First-principles data

Formula, Space group, Case, experiment, Functional, Result
C15 TaV2, Fd-3m, -, "a = 7.16 Å (MgCu2 type, neutron diffraction)", PBEsol, unit cell dimension a 7.052 angstrom; density 10.71 g cm⁻³; mean nearest-neighbour (NN) spacing 2.637 angstrom
orthorhombic InB3N3P, "Amm2, #38", under an applied pressure of 2 GPa, -, PBEsol, unit cell dimension a 2.593 angstrom; cell parameter along the b axis 7.692 angstrom; c-axis lattice parameter 10.96 angstrom; density 3.348 g cm⁻³; mean nearest-neighbour (NN) spacing 1.560 angstrom; smallest first-neighbour distance of indium 2.202 angstrom
monoclinic SnCu2Te3, "Cc, #9", -, "SnCu2Te3 (phase not stated): density = 6.23 g/cm³ (directly measured, not X-ray)", r2SCAN, unit cell dimension a 7.500 angstrom; cell parameter along the b axis 12.97 angstrom; c-axis lattice parameter 7.516 angstrom; density 6.058 g cm⁻³; mean nearest-neighbour (NN) spacing 2.607 angstrom; conventional unit-cell parameter β 109.5 °
monoclinic Mg2BaSi2O7, "C2/c, #15", -, "a = 7.241, b = 12.71, c = 13.75 Å (295 K, powder XRD, on the paper's own axes)", r2SCAN, unit cell dimension a 7.244 angstrom; cell parameter along the b axis 12.69 angstrom; c-axis lattice parameter 13.75 angstrom; density 3.721 g cm⁻³; mean nearest-neighbour (NN) spacing 1.771 angstrom; conventional unit-cell parameter β 90.24 °